Calculated properties

SiTi3N2 (space group Amm2) was studied in r²SCAN, where its longitudinal wave velocity of the polycrystalline aggregate equals 7.110 km/s, its S-wave velocity of the polycrystalline material equals 2.904 km/s and its Debye temperature derived from elastic moduli equals 409.6 K.
When Mo3Si (Pm-3n) is measured, the Debye temperature is 560 K (polycrystal, calorimetric, low-temperature specific heat). A15 trimolybdenum silicide was studied in GGA-PBEsol, where its longitudinal wave velocity of the polycrystalline aggregate equals 7.098 km/s, its S-wave velocity of the polycrystalline material equals 3.946 km/s and its Debye temperature derived from elastic moduli equals 538.1 K.
vacancy-ordered double perovskite cesium chloroplatinate was studied in PET-MAD-S 1.6 (machine-learned potential), where its longitudinal wave velocity of the polycrystalline aggregate equals 2.260 km/s, its S-wave velocity of the polycrystalline material equals 1.310 km/s and its Debye temperature derived from elastic moduli equals 138.3 K.
TiAl3-type TaGa3 (cell parameters taken from TaAl3) was studied in GGA-PBEsol, where its longitudinal wave velocity of the polycrystalline aggregate equals 4.843 km/s, its S-wave velocity of the polycrystalline material equals 2.829 km/s and its Debye temperature derived from elastic moduli equals 374.0 K.